First-principles data

* α-LiAlO2 [R-3m], +1% biaxial strain in the (0001) plane: PBEsol static dielectric constant 11.9
* monoclinic YInN₂ [C2/m, No. 12], C2/m order: PBE (remark: doubtful: it includes the strain energy of another functional's geometry) energy relative to the ordered Cm structure 17.11 meV/atom
* Zn3InScO6 [R3m]: PBEsol ΔHf -1.92 eV per atom
* In4PSb3 [Pmm2]: PET-MAD-S 1.6 (machine-learned potential) (remark: without LO-TO splitting) highest-frequency Γ mode without LO–TO splitting 290 1/cm
* gamma′-Ni₄N: PBE volume 10.5 A^3/atom
* hexagonal W₃Mo₅N₈ [P6̄m2, No. 187], at 5 GPa: TPSS density of electronic states g(E) within roughly 0.4 eV on either side of the Fermi level 0.377 states/eV per atom
* tetragonal Na₄ReN₂S [P4/mmm, No. 123]: SCAN (remark: doubtful: it includes the strain energy of another functional's geometry) ΔHf -0.50 eV per atom
* SiO2 [Fd-3m], -1.2% uniaxial strain along [111]: mBJ computed Eg^dir 8.950 eV; vs expt.: unstrained SiO2 (P42/mnm): optical gap = 8.75 eV (single crystal, 290 K, optical absorption threshold)